DFT results

PtNi (R-3m, rhombohedral), with the lattice vectors of CuNi; LDA; net spin moment: 0.21 μB per atom; vs lab value: unstrained Ni0.5Pt0.5 (alloy, Fm-3m): saturation moment per atom = 0.22 μB (average moment per atom)
Ba2V2Se2OF2 (I4/mmm, tetragonal), +1.5% [100] uniaxial strain; HSE06 (remark: not the ground state); net spin moment: 0.67 μB per atom
W2Co3Cu (R-3m, rhombohedral); HSEsol; net spin moment: 1.15 μB per atom
VAl2F4 (I4/mmm); HSE06; net spin moment: 0.33 μB per atom
Sc2IrCo (Fm-3m, cubic); r²SCAN; net spin moment: 0.09 μB per atom
CrMn2Ni (P4/mmm, tetragonal); PBEsol+SOC (remark: doubtful); net spin moment: 1.19 μB per atom
La2Co8AlGa (Immm, orthorhombic); r²SCAN; net spin moment: 1.03 μB per atom
MnCo5P (P4/mmm, tetragonal); AM05; net spin moment: 0.28 μB per atom
CoNiAg4 (P4/mmm, tetragonal), with the lattice vectors of CoNiCu4; LDA; net spin moment: 0.21 μB per atom
CoPt7 (Fm-3m, cubic); HSE06 (remark: doubtful); net spin moment: 0.62 μB per atom
SrEuIr4Ge4 (Cmmm, orthorhombic); LDA+U; net spin moment: 0.70 μB per atom
MnAu2Ga (Fm-3m, cubic), +1.2% [110] uniaxial strain; HISS; net spin moment: 1.13 μB per atom
VFeCoIn (F-43m); r²SCAN (remark: not the ground state; doubtful); net spin moment: 0.64 μB per atom
Mn3Pt2 (P4/mmm, tetragonal), +2% [100] uniaxial strain; PBEsol (remark: not the ground state; doubtful); net spin moment: 1.81 μB per atom
Ti3Co2Cu (P4/mmm, tetragonal), ε_biax = -3% in the (001) plane; PBEsol; net spin moment: 0.24 μB per atom
VFe2Ni (R-3m, rhombohedral), with the lattice vectors of MnFe2Ni; optB86b-vdW; net spin moment: 1.12 μB per atom
Co2ZnSn (Fm-3m, cubic), ε_biax = +2.4% in the (110) plane; HSE06; net spin moment: 0.87 μB per atom
MnAs2 (Pnnm, orthorhombic); N12-SX; net spin moment: 0.33 μB per atom
Dy2Ni2Te (P-6m2, hexagonal); HSE12s; net spin moment: 2.31 μB per atom
NaRhF6 (R-3, rhombohedral), ε_biax = -0.8% in the (0001) plane; r²SCAN+D3(BJ); net spin moment: 0.25 μB per atom
CrPdFe4 (F-43m, cubic); PBEsol (remark: doubtful: the cells may be in different spin or electronic states, so their differences needn't come from the stated change); net spin moment: 0.97 μB per atom
RuCo2Ni2 (R-3m), +0.8% biaxial strain in the (0001) plane; SCAN+rVV10; net spin moment: 0.99 μB per atom
HfAl2Mn3 (P4/mmm), +1.8% shear strain between [100] and [001]; AM05; net spin moment: 1.23 μB per atom
CsCl-type FeV, ε_biax = -3% in the (001) plane; LDA; net spin moment: 0.00 μB per atom; vs lab value: unstrained FeV (CuZn type, Pm-3m): saturation moment per atom = 0.49 μB (0 K, ordered state)
LuCoPO (P4/nmm, tetragonal), ε_biax = +0.75% in the (001) plane; PBEsol; net spin moment: 0.11 μB per atom
Mn2CoZn (P4mm, tetragonal), external pressure of 10 GPa; HSE06; net spin moment: 2.45 μB per atom
HfZrMoCo (P4mm, tetragonal), with the lattice vectors of HfZrMoRh; vdW-DF2; net spin moment: 0.11 μB per atom
SrMoF6 (P312), +1.6% biaxial strain in the (11-20) plane, other dimensions held; N12-SX; net spin moment: 0.25 μB per atom
MnLi5 (Cmmm); HSE06 (remark: not the ground state; doubtful: it relaxed to a cell whose proportions differ from the given one's by over 8%); net spin moment: 0.79 μB per atom
MnIrO3 (R-3, rhombohedral); PBEsol (remark: not the ground state); net spin moment: 0.00 μB per atom
FeGa (P6/mmm, hexagonal); r²SCAN+rVV10; net spin moment: 1.00 μB per atom
MnCo5Pd2 (I4/mmm, tetragonal); WC; net spin moment: 1.59 μB per atom